Simulation summary

Q: What does optB88-vdW give for NbS2 (space group P-3m1) (+2% biaxial strain in the (0001) plane)?
A: The volume is 20.3 Å³ per atom.

Q: What does DFT-PBEsol give for orthorhombic TaGaCd$_2$As$_4$ (space group No. 25)?
A: The lowest optical phonon at the zone centre (negative if imaginary) is 29.83 cm⁻¹.

Task: estimate the DFT-PBEsol result for rhombohedral ordered Ga$_{0.5}$Al$_{0.5}$As$_{0.25}$Sb$_{0.75}$ (space group No. 160) (-2.25% uniaxial strain along [0001]).
Answer: theoretical smallest direct gap 0.331 eV

Q: What does MACE-MPA-0 (machine-learned potential) give for L12 Ir$_3$Zr (space group No. 221)?
A: The shear modulus (Hill average) is 164.0 GPa, the Young's modulus (Hill average) is 409.9 GPa, the elastic constant C11 is 423.8 GPa, the elastic constant C12 is 197.5 GPa, the elastic constant C44 is 210.3 GPa and the Poisson's ratio (Hill average) is 0.250.

When CdCu2SiTe4 (stannite, I-42m) at ambient pressure is measured, a = 6.11, c = 11.811 Å (300 K). When CdCu2SiTe4 (tetragonal, I-42m) at ambient pressure is measured, the density is 5.8811 g/cm³ (calculated from X-ray cell).
Q: What does DFT-PBEsol give for stannite CdCu$_2$SiTe$_4$ (space group No. 121) (at 4 GPa)?
A: The lattice constant a is 5.967 Å, the lattice constant c is 11.51 Å, the density is 6.304 g/cm³, the mean distance to the nearest neighbour is 2.524 Å, the shortest distance from Cd to its first shell of neighbours is 2.748 Å and the longest distance from Cd to its first shell of neighbours is 2.748 Å.

Q: What does WC give for hexagonal RhHfGe (space group No. 189)?
A: The density of states within about 0.2 eV of the Fermi level is 0.659 states/eV per atom.

Task: estimate the PBE+D3(BJ) result for HfSnSe4 (space group P-3m1) (on the lattice of HfSnS4).
Answer: mean distance to the nearest neighbour 2.650 Å and mean distance from the Se site to its 3 nearest neighbours 2.650 Å

Task: estimate the PBE0@PBE result for orthorhombic ordered Ba$_{0.5}$Sr$_{0.5}$PbO$_3$ (space group No. 44) (+1.5% shear strain between [100] and [010]).
Answer: theoretical smallest direct gap 1.458 eV

Q: What does DFT-PBEsol give for BaAlPO3F2 (space group P-62c)?
A: The volume is 14.2 Å³ per atom.

Task: estimate the DFT-PBEsol result for tetragonal ordered Mg$_{0.5}$Cd$_{0.5}$S (space group No. 122).
Answer: bulk modulus 59 GPa

Task: estimate the PET-OMAD-S (machine-learned potential) result for tetragonal YInSc$_3$N$_5$ (space group No. 107).
Answer: bulk modulus 183 GPa

When unstrained BiInO3 (Pnma) is measured, the volume is 13.99 Å³/atom (diffraction).
Task: estimate the PET-OMAD-S+D3(BJ) (machine-learned potential) result for BiInO3 (space group Pnma) (+3% biaxial strain in the (001) plane).
Answer: volume 13.8 Å³ per atom

Measurements on CsCl (Pm-3m) find an electronic permittivity of 2.6 (square of refractive index).
Q: What does DFT (LDA) give for cubic cesium chloride (space group No. 221)?
A: The mean electronic relative permittivity is 3.155.

Task: estimate the DFT-PBEsol result for Al3As2Sb (space group Imm2) (-1% uniaxial strain along [010]).
Answer: lattice constant a 4.135 Å, lattice constant b 12.27 Å, lattice constant c 5.863 Å, density 3.937 g/cm³, mean distance to the nearest neighbour 2.486 Å and shortest distance from As to its first shell of neighbours 2.458 Å

Q: What does DFT-r2SCAN give for HgBr (space group I4/mmm)?
A: The mean electron effective mass is 0.35 electron masses.

Experimentally, CrN (Fm-3m) has a Young's modulus of 400 GPa (B1-NaCl). Experimentally, CrN (Fm-3m) has a C11 of 540 GPa (film, X-ray diffraction strain analysis of a polycrystalline coating) and a Poisson's ratio of 0.22 (film).
Task: estimate the CHGNet 0.3.0 (machine-learned potential) result for rock-salt CrN (space group Fm-3m) (remark: not the ground state).
Answer: shear modulus (Hill average) 44.75 GPa, Young's modulus (Hill average) 123.0 GPa, elastic constant C11 264.9 GPa, elastic constant C12 111.4 GPa, elastic constant C44 30.70 GPa and Poisson's ratio (Hill average) 0.374

When CaTiO3 (I4/mcm) is measured, the volume is 11.76 Å³/atom (298 K, diffraction).
Q: What does DFT-PBE give for tetragonal calcium titanate perovskite?
A: The volume is 11.5 Å³ per atom.

Task: estimate the WC result for tetragonal cadmium diphosphide (space group No. 98) (+3% shear strain between [110] and [001]).
Answer: mean electron effective mass 0.33 electron masses

Task: estimate the PET-OMat-S (machine-learned potential) result for orthorhombic Ru$_4$Mo$_3$Ti (space group No. 65).
Answer: lowest optical phonon at the zone centre (negative if imaginary) 92.12 cm⁻¹

Task: estimate the DFT-PBE result for CaTiCo10 (space group P6/mmm) (-4.5% biaxial strain in the (0001) plane, other dimensions held) (remark: doubtful).
Answer: mean distance to the nearest neighbour 2.374 Å, shortest distance from Ca to its first shell of neighbours 2.632 Å and longest distance from Ca to its first shell of neighbours 2.632 Å

Q: What does GFN1-xTB (tight binding) give for tetragonal ordered InP$_{0.8}$As$_{0.2}$ (space group No. 119) (-1.5% biaxial strain in the (001) plane)?
A: The energy relative to the unstrained cell is 2.836 meV/atom and the mean in-plane stress, positive in tension is -1.122 GPa.

Q: What does DFT-PBEsol give for cubic PtCsRbI$_6$ (space group No. 216) (remark: without LO-TO splitting)?
A: The highest zone-center phonon frequency is 183 cm⁻¹.

Q: What does DFT-r2SCAN give for LaLuTa2O8 (space group P2)?
A: The volume is 12.9 Å³ per atom.

Task: estimate the optB88-vdW result for TiNbN2 (space group P-6m2) (+3% uniaxial strain along [0001]).
Answer: volume 10.4 Å³ per atom